First-principles data

We ran GGA-PBE on substitutional N on the O site (site 2 of 3) in ordered Ta0.25Nb0.75O2 in Cmmm (1 out of 16) and found that its substitution energy is 2.50 eV.
We ran r²SCAN on substitutional Si on the B site in a sheet of boron nitride (BN) (11.1% Si substitution) (remark: doubtful) and found that its ionization potential is 4.75 eV.
When a neutral P-site vacancy in Mg4P2Se in P4/mmm (28 atoms per supercell) is calculated with r²SCAN, the density of states within about 0.4 eV of the Fermi level is 0.197 states/eV per atom.
Measurements on GeO2 (P42/mnm) find a formation enthalpy of -580.1 kJ/mol (298.15 K). We ran SevenNet-0 (machine-learned potential) on rutile GeO2 in P42/mnm and found that its formation energy is -1.66 eV/atom.
When ordered Sc0.5In0.5N (110) in P4/mmm (thickness t = 9.1 Å) is calculated with r²SCAN, the electron affinity is 3.54 eV.
We ran PET-OMAD-S (machine-learned potential) on SnSi2Ge3 in I-4m2 and found that its shear modulus (Hill average) is 31.40 GPa, its Young's modulus (Hill average) is 80.98 GPa, its elastic constant C11 is 114.3 GPa, its elastic constant C12 is 30.54 GPa, its elastic constant C13 is 48.03 GPa and its elastic constant C33 is 94.99 GPa.
We ran MACE-MPA-0 (machine-learned potential) on PbCaBa2O in P4/mmm and found that its bulk modulus is 39 GPa.
When Si5C (100) in I-4m2 (5.4 Å layer with hydrogen surface passivation) is calculated with LDA, the electron affinity is 3.71 eV.
When CuSr2O4 (001) in I4/mmm (thickness t = 6.0 Å) is calculated with LDA, the surface energy is 0.70 J/m2.
When ordered NiGe0.5Si0.5 (100) in Pmn21 (thickness t = 8.5 Å) is calculated with SevenNet-0 (machine-learned potential), the surface energy is 1.27 J/m2.
When Ta substituting for Ti in TiPtSi2 in Pmn21 (25% Ta) is calculated with GGA-PBE, the density of states within about 0.4 eV of the Fermi level is 0.438 states/eV per atom.
We ran MACE-MPA-0 (machine-learned potential) on substitutional P on the S site (site 1 of 3) in BeCd5S3Se3 in P3m1 (1 out of 12) and found that its substitution energy is 1.38 eV.